Calculated properties

KNiO$_{2}$ in C2/m was studied in DFT-r2SCAN, where its calculated least direct gap equals 0.93 eV. ZrVSbO$_{7}$ in P2$_{1}$ was studied in r2SCAN+rVV10, where its calculated least direct gap equals 3.69 eV. CaB$_{2}$H$_{8}$ in Fddd was studied in DFT-HSE06, where its calculated least direct gap equals 4.45 eV. Within DFT-HSE06, NaAgCuAuS$_{2}$ in Cc is found to have a calculated least direct gap of 2.26 eV and a density of 6.02 g/cm³. Within DFT-HSE06, NaSrP in P4/nmm is found to have a calculated least direct gap of 1.94 eV. Within DFT-r2SCAN, PrZn$_{3}$MnN$_{4}$ in P1 (remark: 4f levels left out) is found to have a calculated least direct gap of 0.51 eV. Sc$_{2}$WN$_{4}$ in Fd$\bar{3}$m was studied in DFT-HSE06, where its calculated least direct gap equals 2.00 eV and its calculated band gap with spin-orbit coupling equals 1.92 eV. Within DFT-r2SCAN, BaPdAl2O5 in Cmcm is found to have a calculated least direct gap of 2.32 eV. Within DFT-HSE06, MoPO4·H2O in C2/c is found to have a calculated least direct gap of 3.65 eV and a calculated band gap with spin-orbit coupling of 3.54 eV. Within DFT-r2SCAN, YGe3N3 in P1 is found to have a calculated least direct gap of 0.85 eV. Within DFT-HSE06, Li$_{3}$MoO$_{5}$ in R$\bar{3}$m is found to have a calculated least direct gap of 3.53 eV. CeYO$_{3}$ in Pnma was studied in DFT-HSE06, where its calculated least direct gap equals 3.98 eV and its calculated band gap with spin-orbit coupling equals 3.95 eV. Ga$_{2}$RuO$_{6}$ in Pbcn was studied in DFT-HSE06, where its calculated least direct gap equals 1.06 eV and its density equals 6.22 g/cm³. Within DFT-HSE06, cerium vanadate (CeVO$_{4}$) in P2$_{1}$/c is found to have a calculated least direct gap of 0.57 eV. In experiments on CeVO4 (I41/amd), the band gap is 1.8 eV (powder, diffuse reflectance). Within DFT-HSE06, wurtzite aluminum arsenide is found to have a calculated least direct gap of 2.53 eV. Experiment gives AlAs (F-43m) a smallest direct gap of 3.0 eV (298 K). Y$_{2}$Cu$_{2}$O$_{5}$ in I4$_{1}$/amd was studied in DFT-HSE06, where its calculated least direct gap equals 2.48 eV, its density equals 5.29 g/cm³ and its energy above competing phases equals 262 meV/atom. Within DFT-HSE06, Li4NbO5 in P1 is found to have a calculated least direct gap of 4.48 eV. Within DFT-r2SCAN, LaYMgO$_{4}$ in Pnma is found to have a calculated least direct gap of 4.40 eV. Within r2SCAN+rVV10, Ga$_{3}$SbAs$_{2}$ in C2 is found to have a calculated least direct gap of 0.74 eV. yttrium gold fluoride (YAuF6) in P2_1/c was studied in DFT-r2SCAN, where its calculated least direct gap equals 2.69 eV. W$_{4}$Sb$_{2}$Se$_{8}$S$_{3}$ in R3 was studied in DFT-HSE06, where its calculated least direct gap equals 1.97 eV and its calculated band gap with spin-orbit coupling equals 1.55 eV. Within r2SCAN+U, CaMn2F6 in Pbcn is found to have a calculated least direct gap of 4.18 eV. Within DFT-HSE06, Fe2W2O9 in P21/m is found to have a calculated least direct gap of 2.97 eV. Within r2SCAN+rVV10, ScGaTe2Se in Pnma is found to have a calculated least direct gap of 1.13 eV.